ZrTi2N3 in P-3m1, -0.75% uniaxial strain along [0001] | PET-OMAD-S (machine-learned potential) | strain energy E_s: 0.494 meV atom⁻¹ | uniaxial stress (tension positive): -2.006 GPa
Hg2SeTe in C2/m | GGA-PBEsol | ⟨d_NN⟩ (Hg site, 6-fold coordination): 2.941 angstrom
LiPdGaF6 in P-31c, +1% biaxial strain in the (0001) plane | GGA-PBEsol | atomic volume: 11 Å^3/atom
Ge₃N₈Si₃ in Pm, monoclinic | GGA-PBE | calculated minimum direct band gap: 3.046 eV
CoIrRuTa in Pmmm, orthorhombic | LAK | near-Fermi-level density of states (DOS, window half-width ≈ 0.2 eV): 0.794 states/eV per atom | Fermi-surface average of v_F: 3.821 10⁵ m/s
In2GaAlS6 in P-6m2 | PBEsol+D3(BJ)-ATM | incompressibility: 88 GPa
Cd3SnTe4 in P4/mmm | r²SCAN | formation energy per atom: -0.4 eV/atom
BiFeO3 in R3c, +1% biaxial strain in the (0001) plane, other dimensions held | WC (remark: not the ground state) | near-Fermi-level density of states (DOS, window half-width ≈ 0.2 eV): 0.618 states/eV per atom | spin polarization near E_F: -61.13 % | maximum site-projected spin moment: 2.839 μ_B [observed: BiFeO3 (R3c): ordered moment 3.9 μB (for Fe, give or take 0.2, including the spin that spreads onto neighbouring oxygen, at 5 K, by inelastic neutron scattering, on a single crystal)]
GeLa₂O₇Si in Cm, monoclinic | MACE-MPA-0+D3(BJ) (machine-learned potential) | atomic volume: 15 Å^3/atom
As2SiO5 in Cmc21 | SevenNet-l3i5 (machine-learned potential) | softest optical mode frequency at q = 0 (negative if unstable): 68.30 cm-1
YGaAlN3 in Cm, -1.5% uniaxial strain along [001] | HSE06@PBE | calculated minimum direct band gap: 3.657 eV
trigonal Te in P3121, -1.5% uniaxial strain along [1-100] | PBE+D3(BJ) (remark: without LO-TO splitting) | highest optical phonon frequency at Γ: 127 cm-1 [observed: unstrained Te (trigonal, P3121): highest zone-centre phonon 140 cm⁻¹ (300 K, Raman scattering)]